In3AlSb4 (space group Pm) was studied in PBEsol, where its volume per atom equals 33.1 Å^3/atom.
InGa2Sb3 (space group I-4m2) (pressurized to 2 GPa) was studied in PBEsol, where its volume per atom equals 29.4 Å^3/atom.
Within PET-MAD-S 1.6+D3(BJ) (machine-learned potential), FrLuS2 (space group P63/mmc) is found to have a volume per atom of 28.2 Å^3/atom.
Zr4CN (space group I-4m2) was studied in r²SCAN+SOC, where its volume per atom equals 16.9 Å^3/atom.
B19 MoIr (space group Pmma) (-1% uniaxial strain along [001]) was studied in PBEsol, where its volume per atom equals 14.4 Å^3/atom. Experiment gives unstrained MoIr (Pmma) a volume of 14.64 Å³/atom (diffraction).
Within optPBE-vdW, Mg3NF3 (space group Pm-3m) is found to have a volume per atom of 10.9 Å^3/atom. Experiment gives it a volume of 10.71 Å³/atom (diffraction).
Within r²SCAN+rVV10, MnNi5 (space group Cmmm) is found to have a volume per atom of 10.8 Å^3/atom.
MoRu2Zn (space group Fm-3m) (at 10 GPa) was studied in PET-MAD-S 1.6 (machine-learned potential), where its volume per atom equals 13.5 Å^3/atom.
Within PBEsol, Li4CaBi2 (space group R-3m) is found to have a volume per atom of 22.5 Å^3/atom.
Within r²SCAN+rVV10, Ru5Ni (space group P-6m2) is found to have a volume per atom of 13.0 Å^3/atom.
ScPdIn (space group Cmcm) was studied in SevenNet-0 (machine-learned potential), where its volume per atom equals 19.5 Å^3/atom.
Cd4Mg2STe5 (space group P3m1) was studied in HSE06, where its volume per atom equals 32.9 Å^3/atom.
Within LDA, TiNiSi4 (space group R-3m) is found to have a volume per atom of 14.1 Å^3/atom.
wurtzite beryllium telluride (space group P63mc) (+1.5% equibiaxial strain in (11-20)) was studied in WC, where its volume per atom equals 22.7 Å^3/atom.
Within HISS, Mg2Y6Ga3Si (space group I4mm) (-1.6% equibiaxial strain in (001)) is found to have a volume per atom of 23.5 Å^3/atom.
Within PBEsol, CsK2OCl (space group P4/mbm) is found to have a volume per atom of 29.1 Å^3/atom.
Within PET-OMAD-S (machine-learned potential), MgZnO2 (space group P4/mmm) (uniaxial strain ∥ [110]: +1%) is found to have a volume per atom of 9.6 Å^3/atom.
Within HSE06, FePTe (space group P21/c) is found to have a volume per atom of 16.3 Å^3/atom.
orthorhombic iron diselenide (+2% equibiaxial strain in (010)) was studied in PBEsol, where its volume per atom equals 16.5 Å^3/atom. In experiments on unstrained FeSe2 (Pnnm), the volume is 16.52 Å³/atom (198 K, diffraction).
ZrTi3C2S2 (space group P3m1) was studied in HSE12s, where its volume per atom equals 12.9 Å^3/atom.
WRu2Ge (space group P4/mmm) was studied in WC, where its volume per atom equals 14.1 Å^3/atom.
Within mBEEF, SrSn5 (space group P6/mmm) is found to have a volume per atom of 28.1 Å^3/atom.
Within BLYP, Rb2PdF6 (space group P-3m1) is found to have a volume per atom of 18.2 Å^3/atom. Measurements on Rb2PdF6 (Fm-3m) find a volume of 17.48 Å³/atom (diffraction).
Within HSE06, Ag2CdGeS2Te2 (space group Fmm2) is found to have a volume per atom of 27.6 Å^3/atom.